Q: What does r2SCAN+U give for LiNiO2 in C2/m?
A: The formation energy is -1.50 eV per atom.
As measured, LiNiO2 (R-3m) has a formation enthalpy of -593.2 kJ/mol (powder, 298 K, high-temperature oxide melt drop solution calorimetry).

Q: What does DFT (r2SCAN) give for Ba2ZnO3 in C2/c?
A: The density is 6.17 g/cm³, the energy above competing phases is -28 meV/atom and the cohesive energy is 4.80 eV/atom.

Q: What does RPBE give for the (01-18) surface of CaZr3C2N2 in R-3m?
A: The adsorption energy of whole NH3 in RPBE is -0.43 eV.

Q: What does r2SCAN+rVV10 give for the (21-30) surface of CsHf3Te3 in P63/m?
A: The surface energy is 0.27 J/m².